Computed values

PBEsol run on Mn2SiGe in P21, (100) surface, 4.6 Å film finished: work function = 4.5 eV
PBE run on ordered Ge0.8125Si0.1875 in Cm, neutral Si monovacancy (site 1 of 2), supercell size: 32 atoms finished: calculated gap between filled and empty levels = 0.000 eV
PBE run on orthorhombic MgSiN2 in Pna21, (100) surface, 10.6 Å film finished: ionization energy = 4.8 eV
PBE run on A15 Nb3Ge, neutral Nb-on-Ge antisite defect, supercell size: 32 atoms finished: mean outward shift of the defect site's first shell of neighbours = 0.029 Å, largest shift of a host atom = 0.035 Å
optB88-vdW run on HfZrSe2Te2 in P2/m, neutral Hf vacancy, 24-atom cell finished: density of states within about 0.4 eV of the Fermi level = 0.319 states/eV per atom
PBE run on GeSiN2O(001) surface in P21, 4.8 Å thick film (remark: doubtful: it includes the strain energy of another functional's geometry) finished: surface energy = 1.5 J/m²
r2SCAN run on InSn3 in I4/mmm finished: density of states within about 0.4 eV of the Fermi level = 0.460 states/eV per atom
LDA run on Bi2O2Se(101) surface in I4/mmm, 7.5 Å thick film finished: calculated band gap = 1.5 eV
SCAN run on SnSi2O6 in C2, neutral Sn vacancy, 36-atom cell, from the pure elements (remark: doubtful: it includes the strain energy of another functional's geometry) finished: formation energy = 11.4 eV
PBEsol run on InBNAs in R3m finished: density of states within about 0.2 eV of the Fermi level = 0.040 states/eV per atom
PBE+D3(BJ) run on beta-Si3N4(0001) surface, 4.4 Å thick film finished: calculated smallest direct gap = 1.343 eV; vs observed: bulk Si3N4 (cubic spinel, Fd-3m): band gap 4.8 eV (powder, soft X-ray absorption and emission spectroscopy)
r2SCAN run on HfIr3 in Pm-3m, (111) surface, 4.5 Å film finished: calculated band gap = 0.0 eV